We ran r²SCAN+U on the strontium copper rhodium oxide Sr₂CuRh₃O₈ in Cm and found that its shortest Cu–O bond length is 1.91 Å, its shortest Rh–O bond length is 1.99 Å and its shortest Sr–O bond length is 2.34 Å.

We ran r²SCAN+rVV10 on the yttrium bismuth sulfide Y₂BiS in R-3m and found that its ε_2 at 0.5 eV excluding the intraband (Drude) term is 2.2, its ε_2 at 0.75 eV excluding the intraband (Drude) term is 13, its ε_2 at 1 eV excluding the intraband (Drude) term is 12, its ε_2 at 1.25 eV excluding the intraband (Drude) term is 9.0, its ε_2 at 1.5 eV excluding the intraband (Drude) term is 14 and its ε_2 at 2 eV excluding the intraband (Drude) term is 7.9.

When intermetallic Mg₂Pd₂Bi in P4/mbm is calculated with DFT-r2SCAN, the lightness in the CIE L*a*b* color space is 88, the CIELAB a* (+ red, − green) is -2, the colour coordinate b* is 8 and the CIELAB chroma is 8.

When potassium cobalt formate in P6₃22 is calculated with r²SCAN+U, the maximum spin moment within an atomic sphere is 2.65 μB, the mean spin-splitting energy over the uppermost 1 eV of the occupied bands is 0.010 eV, the average spin splitting in the lowest 1 eV of unoccupied states is 0.003 eV and the energy of the most stable non-altermagnetic spin configuration with respect to the most stable altermagnetic one is 1.7 meV per magnetic atom.

We ran DFT-HSE06 on the magnesium iron cobalt carbide MgFeCo₂C in C2/m and found that its calculated band gap is 0.0 eV.

When Ba₂H₆MnO₁₆P₄ in P2₁/c is calculated with r²SCAN+U, the volume is 11 Å³/atom. Measurements on it find a volume of 11.32 Å³/atom (173 K, diffraction).

We ran DFT-r2SCAN on CaCoC2 in Cc and found that its magnitude of the Co quadrupole coupling constant is 114 MHz and its highest pure quadrupole resonance frequency of cobalt is 22.2 MHz.

When the lithium chromium oxide LiCr₂O₄ in Fd-3m is calculated with r²SCAN+U, the magnetic moment at the Cr site is 2.18 μB and the magnetic moment at the O site is -0.06 μB.

When TcICl3 in Cc is calculated with r²SCAN+rVV10 shifted to the HSE06 gap, the RI at 589 nm (vibration direction 56° from b) is 2.81, the RI at 589 nm (vibration direction 40° from b) is 2.90 and the n (λ = 589 nm, E at 18° to a) is 3.33.

We ran r²SCAN+rVV10 on C₇H₁₀NO₅P in P-1 and found that its effective mass m_n* for electrons 10° away from the a axis is 2.2 m_e, its electron effective mass m_e* (12° off the b-axis) is 3.3 m_e and its electron effective mass m_e* at 2° from the (001) normal is 9.5 m_e.

We ran DFT-r2SCAN on SrAu3Ga3 in Pmmn and found that its density of electronic states at ε_F is 0.34 per eV per atom.

We ran r²SCAN+U on TlNiInF6 in P312 and found that its magnetic moment at the Ni site is 1.75 μB.

When the barium silver sulfide BaAg₃S₃ in P6₃/m is calculated with r²SCAN+rVV10, the Ag 4d projected DOS at the Fermi level (states/eV per Ag atom) is 0.28, the Ba 5d projected DOS at the Fermi level (states/eV per Ba atom) is 0.098 and the S 3p projected DOS at the Fermi level (states/eV per S atom) is 0.60.

When Mg₃O₁₂Si₄ in Cc is calculated with r²SCAN+rVV10 shifted to the HSE06 gap, the n (λ = 589 nm, E at 30° to a) is 1.53, the index of refraction for b-polarized light (589 nm) is 1.55 and the n(589 nm) at 24° from c is 1.57.

We ran r²SCAN shifted to the HSE06 gap on the sodium strontium fluoride Na₃Sr₂F₇ in I4/mmm and found that its refractive index at 589 nm (E ⊥ c) is 1.35 and its refractive index n_c at 589 nm is 1.34.

When intermetallic Ca₃Ag₂Al₇ in R-3m is calculated with DFT-r2SCAN, the reflectance dip wavelength is 410 nm and the R at the reflectance dip is 56 %.

When La3WO7 in P21/m is calculated with r²SCAN+U, the magnetic moment is 0.0 Bohr magnetons per atom.

When the rubidium sodium chromium iodide Rb₂NaCrI₆ in C2/m is calculated with r²SCAN+U+rVV10, the E_hull is 16 meV atom⁻¹, the crystallographic density D_x is 4.27 g/cm³ and the SOC-corrected formation energy is -1.175 eV/atom.

When intermetallic Sc₅RuPt₄ in P4/mmm is calculated with DFT-r2SCAN, the ρλ along the worst axis is 11.3 ×10⁻¹⁶ Ω m².

When intermetallic URu₂Rh in P4/mmm is calculated with DFT-r2SCAN, the N(E_F) with SOC is 0.75 per eV per atom.

We ran r²SCAN+U+rVV10 on the indium titanium chloride In₃Ti₂Cl₉ in Cmc2₁ and found that its E_hull is 0.0 meV atom⁻¹ and its crystallographic density D_x is 3.44 g/cm³.

When MgTaCo4 in F-43m is calculated with DFT-r2SCAN, the real permittivity ε′ at 633 nm is -4.0 and the ε″(633 nm) is 23.

When the praseodymium thulium sulfide PrTm₃S₆ in P2₁/m is calculated with DFT-r2SCAN, the electron effective mass m_n* (density of states) is 0.77 m_e, the effective conduction band density of states (300 K) is 1.7e+19 cm⁻³, the energy separation to the next conduction band is 0.64 eV, the effective mass of a hole (m*_h) is 0.73 m_e, the hole density-of-states effective mass is 0.97 m_e and the N_v at 300 K is 2.4e+19 cm⁻³.

We ran DFT-HSE06 on Ca6Ge2O in P21/c and found that its calculated band gap is 0.8 eV.